Simulation summary

r2SCAN+U gives Al2WO6 (P42/mnm) a theoretical min. direct gap of 2.35 eV and a theoretical band gap with SOC of 2.32 eV.
r2SCAN predicts that Sc6Nb3C8 (P1) has an E_f of -0.71 eV atom⁻¹.
HSE06 gives Bi2Cd3OF10 (C2) a theoretical min. direct gap of 4.13 eV.
HSE06 gives NiWO4 (P2/c) a largest atomic magnetic moment of 1.72 Bohr magnetons, a saturation magnetization of 0.00 T and an energy of the lowest non-ferromagnetic order relative to the ferromagnetic state of -8 meV per magnetic atom. As measured, it has an ordered moment of 2.25 μB (for Ni, by neutron diffraction, on a single crystal).
r2SCAN predicts that Cs2Cu2TiGeO6 (P21/m) has an E_f of -1.86 eV atom⁻¹.
r2SCAN gives Mg2Ti3N2 (P63/mmc) a magnetic moment per atom of 0.00 μB/atom.
r2SCAN+rVV10 predicts that In23MoAs8Te24 (Cm) has an average volume per atom of 33.5 Å³ per atom.
r2SCANh predicts that Lu14AgBi16InO48 (P1) has a theoretical band gap with SOC of 1.83 eV, a D_calc of 9.19 g/cc and a formation energy ΔE_cp relative to the most competing phases of 59 meV atom⁻¹.
r2SCAN predicts that Zr3H5 (C2/m) has a D_calc of 5.66 g/cc, a formation energy ΔE_cp relative to the most competing phases of 1 meV atom⁻¹, an atomisation energy per atom of 4.19 eV atom⁻¹ and a N(E_F) of 0.24 per eV per atom.
r2SCAN+rVV10 gives the (001) surface of NaWS4 (P1) a surface formation energy of 0.14 J/m^2.
r2SCAN predicts that Hf2ON2 (P1) has an average volume per atom of 12.7 Å³ per atom.
r2SCAN gives Li5AlHF7 (P213) a shear modulus μ of 31 GPa and a modulus of elasticity in tension of 78 GPa.